DFT results

At the HSE06 hybrid DFT level, an ordered Ga$_{0.2}$Al$_{0.8}$P(11$\bar{2}$0) slab (R3m) (3.9 Å film) shows a computed direct band gap of 3.058 eV.
According to GGA-PBE, ordered Cd$_{0.5}$Hg$_{0.5}$Te$_{0.375}$S$_{0.125}$Se$_{0.5}$ (R3m) has a ΔE$_{mix}$ vs. R3m CdHgSSe and R3m CdHgTeSe of 6.755 meV per atom.
At the GGA-PBEsol level, HfZrTiGeO$_{8}$ (P2) shows an average ε$_{∞}$ of 4.832 and a static refractive index n(0) averaged over directions of 2.198.
At the GGA-PBE level, CoNiAl2 (P4/mmm) shows a lattice parameter along the a axis of 2.898 Å, a length of lattice vector c of 5.690 Å, a mass density of 5.961 g/cm³, a mean nearest-neighbor separation of 2.488 Å and a closest atom–atom distance of 2.481 Å.
According to GGA-PBEsol, rutile VO$_{2}$ (P4$_{2}$/mnm) has a magnetic moment of 0.33 μB/atom.
According to GGA-PBE, neutral interstitial Hf in ε-HfH$_{2}$ (24-atom cell) has a density of electronic states g(E) within roughly 0.4 eV on either side of the Fermi level of 0.254 states/eV per atom.
At the GGA-PBEsol level, ordered InSb$_{0.25}$As$_{0.75}$ (P$\bar{4}$3m) shows a ΔE$_{mix}$ vs. F$\bar{4}$3m InSb and F$\bar{4}$3m InAs of 17.14 meV per atom.
At the HSEsol level, CSiO$_{4}$ (I4$_{1}$md) shows a computed maximum bandgap in the neighbourhood of the Fermi energy of 6.983 eV and a computed energy gap between occupied and unoccupied states of 6.983 eV.
At the r2SCAN meta-GGA level, a neutral P interstitial in CsMn2P2 (I4/mmm) (25-atom cell) (remark: doubtful: the run may have ended in a false, metastable or unconverged electronic or spin state) shows a density of electronic states g(E) within roughly 0.4 eV on either side of the Fermi level of 0.550 states/eV per atom, a spin polarization near the Fermi level of -46.17 %, a net spin magnetic moment per cell of 17.57 Bohr magnetons and a max. atomic spin moment m$_{s}$ of 1.988 Bohr magnetons.
At the GGA-PBEsol level, a HfMoN$_{2}$(11$\bar{2}$0) slab (P$\bar{6}$m2) (7.2 Å film) shows a vacuum work function of 3.20 eV.
According to SevenNet-0 (machine-learned potential), an YInScAlN$_{4}$(010) slab (Cm) (5.3 Å film) has a specific surface energy of 1.13 J m⁻².
According to GGA-PBEsol, the (010) surface of CdZnTe2 (Cm) (8.8 Å film) has a computed direct band gap of 1.605 eV.
According to PET-MAD-S 1.6 (machine-learned potential), Ag$_{2}$CuSn (Pmmn) has a B$_{0}$ of 90 GPa.
According to PBE+D3, an ilmenite CdSnO$_{3}$(0001) slab (R$\bar{3}$) (20.0 Å film) (remark: doubtful: it includes the strain energy of another functional's geometry) has a specific surface energy of 0.88 J m⁻².
At the GGA-PBE level, a neutral N interstitial in Ge2SiN4 (Cc) (28-atom cell) shows a net spin magnetic moment per cell of 1 Bohr magnetons.
At the HSE03 level, the (11-20) surface of BeZn3S3Se (P3m1) (3.7 Å film) shows an ionisation energy of 6.92 eV.
According to PBE+D3(BJ), NbSTe (R3m) has a lattice parameter along the a axis of 3.456 Å, a length of lattice vector c of 19.17 Å, a mass density of 6.345 g/cm³, a mean nearest-neighbor separation of 2.576 Å and an average interlayer distance d of 6.391 Å.
According to HSE06@PBE, an ultrathin sheet of MoSeTe (R3m) (2 layers) has a computed direct band gap of 1.325 eV.
According to LDA+U, the (100) surface of Cu2CoO3 (Pmmn) (5.7 Å film) (remark: not the ground state) has a vacuum work function of 5.79 eV.
According to r2SCAN meta-GGA, the (100) surface of PdAuSn8 (C222) (6.6 Å film) has a vacuum work function of 4.00 eV.
According to GGA-PBEsol, CoPt (Pmma) has a Voigt-Reuss-Hill Poisson ratio ν$_{VRH}$ of 0.335, a polycrystalline longitudinal sound velocity of 4.744 km s⁻¹, a S-wave velocity of the polycrystalline material of 2.361 km s⁻¹ and an elastic Debye temperature θ$_{D}$ of 335.5 K.
According to r2SCAN+rVV10, the (10-10) surface of MoN (P63/mmc) (4.9 Å film) has a vacuum work function of 4.52 eV. When MoN (phase not stated) is measured, the work function is 5.33 eV (capacitor top electrode material).
According to MACE-MPA-0+D3(BJ) (machine-learned potential), NaLi$_{2}$N$_{3}$C$_{3}$O$_{3}$ (Cm) has a volume per atom of 12.5 Å3/atom.
According to DFT-LDA, a sheet of NbO2 (P63/mmc) (1 layer) has a vacuum work function of 7.39 eV.
According to HSE06 hybrid DFT, ScGaAl$_{2}$O$_{6}$ (R3) has a computed bandgap energy of 6.61 eV.
According to HSE06 hybrid DFT, an ultrathin sheet of epsilon-GaTe (P$\bar{6}$m2) (2 layers) has a computed bandgap energy of 1.47 eV. Experiment gives GaTe (C2/m) a band gap of 1.67 eV (nanostructure, 4 layers, room-temperature photoluminescence peak).
According to DFT-LDA, ordered Mg$_{0.5}$Hg$_{0.25}$Zn$_{0.25}$O (Pmmm) (under +1% of biaxial strain in the (100) plane) has a density of electronic states g(E) within roughly 0.4 eV on either side of the Fermi level of 0.084 states/eV per atom.
According to r2SCAN meta-GGA, Si$_{15}$Sb (F$\bar{4}$3m) has a lattice parameter along the a axis of 10.99 Å.
At the PBE+D3(BJ) level, HfSnS$_{2}$Se$_{2}$ (P2/m) shows a lowest optical phonon frequency at Γ (imaginary shown as negative) of 40.31 cm⁻¹.
According to r2SCAN meta-GGA, a (001) film of Cu2Sb (about 12 Å thick, with Pb for the outermost Sb) has a vacuum work function of 4.08 eV.
According to rSCAN, an ultrathin sheet of ordered Hf$_{0.5}$Zr$_{0.5}$Se$_{2}$ (P2/c) (1 layer) has an ionisation energy of 5.97 eV.
According to DFT-LDA, the (010) surface of Zn2SiO4 (Pbam) (4.7 Å film) has an ionisation energy of 5.21 eV.